According to DFT-PBEsol, ordered Sn0.4Si0.6 [Cm] has a cell parameter a of 7.147 angstrom, a unit-cell parameter b of 4.126 angstrom and a lattice parameter c of 17.27 angstrom.
According to DFT-PBE, Mn2Al5 [P4/mbm] has a cell parameter a of 8.787 angstrom, a lattice parameter c of 2.697 angstrom, a density of 3.904 g/cc, a mean nearest-neighbor separation of 2.620 angstrom and a shortest interatomic distance of 2.590 angstrom.
According to DFT-PBEsol, ordered ScIn0.5Ga0.5O3 [R3] has a cell parameter a of 5.301 angstrom and a lattice parameter c of 14.00 angstrom.
According to DFT-PBEsol, the point defect Sb_Si in 3R-CaSi2 (under -1.2% of biaxial strain in the (0001) plane, 3.12% Sb) has a cell parameter a of 3.764 angstrom, a lattice parameter c of 15.82 angstrom, a mean dopant–neighbour distance over the 3 closest atoms of 2.586 angstrom and a per-atom volume change ΔV/V0 of 0.522 %.
According to DFT-PBE, Ge5Sn [I-4m2] has a cell parameter a of 4.178 angstrom and a lattice parameter c of 17.80 angstrom.
According to PBE+D3(BJ), Hf2SSe2Te [P3m1] (under +1.2% of biaxial strain in the (0001) plane (on the ordered crystal's own axes)) has a cell parameter a of 3.755 angstrom and a lattice parameter c of 12.27 angstrom.
According to DFT-PBEsol, a (110)-oriented slab of Li (about 10 Å thick) has a cell parameter a of 3.435 angstrom, a unit-cell parameter b of 4.858 angstrom, a mean nearest-neighbor separation of 2.900 angstrom and a vertical distance between the top and bottom atoms of 7.108 angstrom.
According to DFT-r2SCAN, YSc2N3 [Cmcm] has a cell parameter a of 4.659 angstrom, a unit-cell parameter b of 13.87 angstrom, a lattice parameter c of 4.658 angstrom, a density of 4.872 g/cc, a mean nearest-neighbor separation of 2.244 angstrom and a shortest interatomic distance of 2.196 angstrom.
At the DFT-PBEsol level, the point defect Hf_Lu (next to 6 Sb) in ordered LuSb0.75P0.25 [Pm-3m] (1 in 16) shows a cell parameter a of 5.857 angstrom, a mean dopant–neighbour distance over the 6 closest atoms of 2.883 angstrom and a per-atom volume change ΔV/V0 of -1.025 %.
At the DFT-PBE level, SnGeSi14 [P-4m2] shows a cell parameter a of 7.865 angstrom and a lattice parameter c of 5.546 angstrom.
At the r²SCAN+D3(BJ) level, H4SnN2F2 [C2/m] shows a cell parameter a of 10.64 angstrom, a unit-cell parameter b of 3.263 angstrom, a lattice parameter c of 4.973 angstrom, a density of 3.805 g/cc, a mean nearest-neighbor separation of 1.310 angstrom and a β angle of the conventional unit cell of 107.5 °. In the lab, it shows a = 10.702, c = 5.05 Å (powder diffraction, on the paper's own axes).
According to PBE+D3(BJ), BiSb5Se3Te6 [P1] has a cell parameter a of 4.208 angstrom, a unit-cell parameter b of 10.08 angstrom and a lattice parameter c of 11.14 angstrom.